Calculated properties

Crystal, Symmetry, System, Functional, Remark, Result, experiment
trigonal PdNiAgIn₂, "P3m1, #156", -, SevenNet-0 (machine-learned potential), -, c44 18.60 GPa, -
(010) orthorhombic ZrTiN surface, "Cmmm, #65", 11.5 Å film, DFT (LDA), -, work function 3.6 eV, -
ZrCuSi2, P4/nmm, -, PET-OMat-S (machine-learned potential), -, formation energy from the elements -0.5 eV/atom, -
(010) monoclinic Co₄SiGe surface, "P2₁/m, #11", 5.6 Å film, SevenNet-l3i5 (machine-learned potential), -, specific surface energy 2.0 J m-2, -
CrNbS4, P-6m2, "neutral S vacancy (next to 3 Cr), 24-atom cell", optB88-vdW, -, density of electronic states g(E) within roughly 0.4 eV on either side of the Fermi level 0.617 states/eV per atom; degree of spin polarisation around EF 27.77 %; net μ_spin per cell 7.777 μ_B; largest local spin magnetic moment μ_spin 2.059 μ_B, -
tetragonal TiN, "I4/mmm, #139", -, PET-OMAD-S (machine-learned potential), -, volume 9 Å^3/atom, TiN (Fm-3m): volume 9.51 Å³/atom (diffraction)
orthorhombic ZrO₂, "Pca2₁, #29", "neutral O vacancy (V_O) (4-fold site), 24-atom cell", DFT (r2SCAN), -, average nearest-neighbor outward relaxation at the defect site 0.000 Å; maximum host-atom displacement 0.079 Å, -
(100) orthorhombic HfMoSi surface, "Pnma, #62", 6.9 Å film, DFT (PBEsol), -, specific surface energy 3.2 J m-2, -
trigonal W₂Ta₂S₃Te₃Se₂, "P3m1, #156", -, MACE-MPA-0 (machine-learned potential), doubtful: it includes the strain energy of another functional's geometry, "energy of mixing ΔE_mix (reference states: W₂Ta₂S₃Se₅ and W₂Ta₂S₃Te₅, both in space group P3m1) 9.599 meV/atom", -
tetragonal Na₄Li₂CdBr₈, "I4/mmm, #139", -, DFT (PBEsol), doubtful, mh* (harmonic average over directions) 1.508 m₀, -
(100) orthorhombic La₄N₂S₃ surface, "Pnnm, #58", 13.6 Å film, PET-OMat-S (machine-learned potential), "doubtful: the cells may differ in a second way, such as a distortion that only some of them made, so their differences needn't come from the stated change", specific surface energy 1.0 J m-2, -
(0001) beta-Sn₃N₄ surface, -, 8.7 Å film, SCAN, -, VBM depth below vacuum 5.9 eV, Sn3N4 (Fd-3m): ionisation energy 5.9 eV (film)
SrCd, -, "thin film exposing the (110) face, about 11 Å thick, with Ca for the outermost Sr", LDA (VWN), -, computed E_gap 0.0 eV, -
TiMo, -, "(010) film, about 9 Å thick ({110} on the underlying cubic axes)", DFT (PBEsol), -, a-axis length 3.133 Å; cell parameter along the b axis 4.246 Å; mean NN distance 2.642 Å; thickness between the outermost atoms 6.912 Å, -
cubic MgCo₂S₄, "Fd3̄m, #227", -, PET-OMat-S (machine-learned potential), -, formation energy from the elements -0.6 eV/atom, -
rhombohedral TaS₂, "R3̄m, #166", "Cl incorporated on the S sublattice (Cl_S) (site 2 of 2), 1 in 16", PBE+D3(BJ), -, a-axis length 3.350 Å; lattice parameter c 35.23 Å; average bond length at the dopant site (3 nearest neighbors) 2.606 Å; relative change in volume per atom 1.376 %, -
V, Im-3m, "(110) surface, 8.5 Å film", EAM (force field), -, specific surface energy 2.1 J m-2, "V (bcc, Im-3m): mean surface energy 2.5 J/m²"
tetragonal In₃As₂Sb, "I4̄m2, #119", "Sn incorporated on the Sb sublattice (Sn_Sb), 1 in 5", PBE0, -, largest local spin magnetic moment μ_spin 0.125 μ_B, -
orthorhombic HfTiO₄, "Pmc2₁, #26", "neutral interstitial Hf (Hfᵢ), 24-atom cell", HSEsol, -, computed maximum gap around the Fermi energy 3.220 eV; computed occupied-unoccupied gap 0.790 eV; net μ_spin per cell 0.000 μ_B; largest local spin magnetic moment μ_spin 0.725 μ_B, "HfTiO4 (orthorhombic, Pbcn): optical gap 3.42 eV (film, annealed, indirect allowed transition, XPS Hf:Ti 0.38:0.62, optical absorption)"
wurtzite InSb, P63mc, "(10-10) surface, 15.9 Å film", HSE06+D3(BJ), -, CBM depth below vacuum 3.8 eV, InSb (F-43m): electron affinity 4.59 eV (300 K)
(111) antifluorite K₂Se surface, -, 12.9 Å film, DFT (PBE), doubtful: it includes the strain energy of another functional's geometry, specific surface energy 0.1 J m-2, -
Si6SnC5, P31m, -, PBEsol+D3(BJ), -, formation energy from the elements 0.3 eV/atom, -
Be2YN2Br, P-6m2, "(11-20) surface, 9.4 Å film", DFT (PBEsol), "doubtful: the cells may differ in a second way, such as a distortion that only some of them made, so their differences needn't come from the stated change", CBM depth below vacuum 2.7 eV, -
(100) tetragonal Ga₃N₂As surface, "I4̄m2, #119", 3.5 Å film, DFT (PBE), -, specific surface energy 0.4 J m-2, -